Calculations on Ti2Pd2GeSi (R3m) (+2.4% biaxial strain in the (0001) plane) with HSE06 yield a calculated VBM–CBM gap of 0.82 eV. Calculations on trigonal CsGaSbH (P3m1) with PET-OMat-S (machine-learned potential) yield a formation energy of -0.32 eV atom⁻¹. With r2SCAN, we obtain for tetragonal LiYSn2 (I4/mmm) a volume per atom of 24.0 Å^3/atom. Calculations on tetragonal Ba2SrNa (P4mm) with LDA yield a volume per atom of 48.5 Å^3/atom. With LAK, we obtain for monoclinic SnZrSi2O7 (C2) an electron effective mass m* of 1.25 m_e. When Ba2ScSbO6 (Fm-3m) is measured, a = 8.2 Å (powder X-ray diffraction). When Ba2ScSbO6 (tetragonal) is measured, the density is 6.54 g/cm³. Calculations on double perovskite Ba2ScSbO6 with r2SCAN yield a lattice constant a of 8.221 Å, a density of 6.424 g/cc, a mean nearest-neighbor separation of 2.191 Å and an average distance from Ba to its 12 nearest neighbors of 2.907 Å. With HSE06, we obtain for tetragonal LaRh2NiB (P4/mmm) a calculated VBM–CBM gap of 0.00 eV. Experiment gives MoTe2 (P63/mmc) a band gap of 0.86 eV (2H, 300 K, near-infrared transmission in diamond anvil cell). With rMGGAC, we obtain for α-MoTe2 a calculated VBM–CBM gap of 0.92 eV.